Simulation summary

* Nb3Te4 (P63/m): MACE-MPA-0 (machine-learned potential) atomic volume 26 Å³ per atom; vs lab value: volume 25.69 Å³/atom (diffraction)
* ilmenite-type MnSnO3 (R-3): rigid-ion Morse (force field) atomic volume 12 Å³ per atom; vs lab value: volume 12.02 Å³/atom (diffraction)
* Mg5 O6 Zn1 (#12), -1% biaxial strain in the (001) plane: rigid-ion Morse (force field) atomic volume 9 Å³ per atom
* O4 Si1 Sn1 (#65): DFT-LDA atomic volume 10 Å³ per atom
* Co9 Nb1 Ta1 Ti1 (#38): PET-OMat-S (machine-learned potential) atomic volume 12 Å³ per atom
* Ga7N2P5 (R3m), +0.5% biaxial strain in the (0001) plane: DFT-LDA atomic volume 17 Å³ per atom
* Ba1 Nb1 O6 Sc1 Sr1 (#129), -2.4% uniaxial strain along [110]: PET-OMAD-S (machine-learned potential) atomic volume 13 Å³ per atom
* hcp Ag: GFN1-xTB (tight binding) atomic volume 19 Å³ per atom; vs lab value: volume 17.81 Å³/atom (diffraction)
* Co1 Ni1 Si4 (#166), -0.5% uniaxial strain along [1-100]: GFN1-xTB (tight binding) atomic volume 14 Å³ per atom
* W3Ta3PtAg (Pmmm), -2.25% biaxial strain in the (001) plane: GGA-PBEsol atomic volume 16 Å³ per atom
* Re1 Rh1 (#123), -1% uniaxial strain along [110]: GGA-PBE atomic volume 14 Å³ per atom
* rock-salt NaCl (Fm-3m): SCAN atomic volume 22 Å³ per atom; vs lab value: volume 22.19 Å³/atom (diffraction)
* 1T-PdTe2, +1.6% biaxial strain in the (0001) plane: GGA-PBE atomic volume 26 Å³ per atom; vs lab value: unstrained PdTe2 (P-3m1): volume 23.90 Å³/atom (113 K, diffraction)
* Co2 Ni1 Si6 (#71), +1.5% uniaxial strain along [001]: MACE-MPA-0 (machine-learned potential) atomic volume 13 Å³ per atom
* Mn2 O5 Sr2 (#55): GGA-PBEsol (remark: not the ground state) atomic volume 13 Å³ per atom; vs lab value: volume 12.58 Å³/atom (diffraction)
* H2 K1 Li1 O2 (#6), -3% biaxial strain in the (100) plane: SevenNet-l3i5 (machine-learned potential) atomic volume 13 Å³ per atom
* half-Heusler TiCoSb, +1.2% uniaxial strain along [110]: DFT-LDA atomic volume 16 Å³ per atom
* Co3 Ni1 Si8 (#65): GFN1-xTB (tight binding) atomic volume 14 Å³ per atom
* F6 In2 Si1 (#225): GGA-PBEsol atomic volume 16 Å³ per atom
* Cd1 Mg3 (#221), +2.4% uniaxial strain along [001]: GGA-PBEsol atomic volume 21 Å³ per atom
* Se3 Te1 W2 (#156): rev-vdW-DF2 atomic volume 22 Å³ per atom
* YSbO4 (I41/amd): DFT-LDA atomic volume 14 Å³ per atom
* N2 Sn1 Zn1 (#187): DFT-LDA atomic volume 13 Å³ per atom
* MnFePtNi5 (Pmmm): MACE-MPA-0 (machine-learned potential) atomic volume 12 Å³ per atom
* Ca1 O6 Sc2 Sn1 (#146): GGA-PBE atomic volume 13 Å³ per atom
* AlB2-type CaSi2 (P6/mmm): LAK atomic volume 20 Å³ per atom; vs lab value: CaSi2 (P-3m1): volume 22.25 Å³/atom (diffraction)
* Hg1 La3 (#139): GGA-PBEsol atomic volume 29 Å³ per atom
* ScAlO3 (R32), +1.5% uniaxial strain along [0001]: PET-OMAD-S (machine-learned potential) atomic volume 10 Å³ per atom; vs lab value: unstrained ScAlO3 (Pnma): volume 9.30 Å³/atom (diffraction)
* cubic BaSnO3, at 6 GPa: PET-OMat-S (machine-learned potential) atomic volume 14 Å³ per atom; vs lab value: BaSnO3 (Pm-3m) at ambient pressure: volume 13.87 Å³/atom (diffraction)
* As1 Cd1 Hg1 I1 (#160), +2.25% biaxial strain in the (11-20) plane: GGA-PBE atomic volume 36 Å³ per atom
* S2 Se8 V2 Zr3 (#156): PBE+D3(BJ) atomic volume 21 Å³ per atom
* Bi1 Li2 S4 Sb1 (#51), at 0.5 GPa: GGA-PBE atomic volume 21 Å³ per atom